Compound & Space group & System & Method & Result & expt. \\
\hline
half-Heusler SnAuMg & - & - & HISS & frequency of the lowest Γ-point optical mode (negative values denote imaginary frequencies) 131.7 1/cm & - \\
Bi$_2$Sb$_4$O$_8$S & P-1 & - & BEEF-vdW & formation energy per atom -1.21 eV/atom & - \\
Cd$_2$Zn$_2$CaBa & P-3m1 & - & HSE06 & mean atomic volume 28.2 Å3/atom & - \\
AgBC4N4 & P-43m & +2.25% uniaxial strain along [111] & PBEsol & mean atomic volume 18.5 Å3/atom & - \\
Al$_4$NPAs$_2$ & P-42m & +1% biaxial strain in the (001) plane & PET-MAD-S 1.6 (machine-learned potential) & elastic strain energy 1.710 meV per atom; half-trace of the in-plane stress tensor (compression negative) 1.461 GPa & - \\
RhMoZrHf & P4mm & - & HSE06 & frequency of the lowest Γ-point optical mode (negative values denote imaginary frequencies) 88.31 1/cm & - \\
gallium(II) sulfide (GaS) & R-3m & +1.5% shear strain between [11-20] and [0001] & DD-RSH-CAM & calculated electronic band gap 2.90 eV & GaS (3-layer polytype, R-3m): band gap = 2.55 eV (film, room-temperature photoluminescence) \\
PbCaTe$_2$ & R-3m & - & r2SCAN & elastic stiffness constant C$_{13}$ 30.52 GPa; elastic stiffness constant C$_{33}$ 64.99 GPa; elastic stiffness constant C$_{44}$ 35.35 GPa; ν (Hill average) 0.250; polycrystalline longitudinal sound velocity 3.470 km/s; shear sound speed (polycrystalline) 2.002 km/s & - \\